| crystal | space group | experimental value | theory | result |
|---|---|---|---|---|
| Li2ZnSnSe4 | Pc | - | HSE06, corrected for spin-orbit coupling | formation enthalpy -0.94 eV atom⁻¹ |
| marcasite-type RuAs2 | Pnnm | volume 16.61 Å³/atom (diffraction) | HSEsol | V/N 16.2 Å³ per atom |
| mullite-type Bi2Ga4O9 | - | bulk modulus 102 GPa (synchrotron powder XRD in diamond anvil cell) | rVV10 | K0 90 GPa |
| Mn5Si3-type Ti5Si3 | - | volume 15.57 Å³/atom (diffraction) | PET-MAD (a learned potential that was trained on r²SCAN), at its own relaxed structure and not DFT's | V/N 15.4 Å³ per atom |
| SrIn2As2 | P6_3/mmc | - | AM05 | V/N 28.0 Å³ per atom |
| AlB2-type CrB2 | P6/mmm | C33 343.3 GPa (single crystal, 300 K, rectangular parallelepiped resonance), C44 143.1 GPa (single crystal, 300 K, rectangular parallelepiped resonance), C66 233.2 GPa (single crystal, 300 K, rectangular parallelepiped resonance) | HSEsol | second-order elastic constant C33 418 GPa; second-order elastic constant C44 185 GPa; second-order elastic constant C66 279 GPa |
| Zn3As2 | P4_2/nmc | Zn3As2 (α): band gap 0.93 eV (298 K) | B3LYP | calculated band gap Eg 0.92 eV |
| theta-Fe4Al13 | C2/m | a = 15.495, b = 8.084, c = 12.491 Å (monoclinic, powder XRD, on the paper's own axes) | r²SCAN+rVV10 | unit-cell parameter a 15.317 Å; b-axis lattice constant 7.976 Å; cell parameter along the c axis 12.301 Å; unit-cell angle β 107.77 degrees |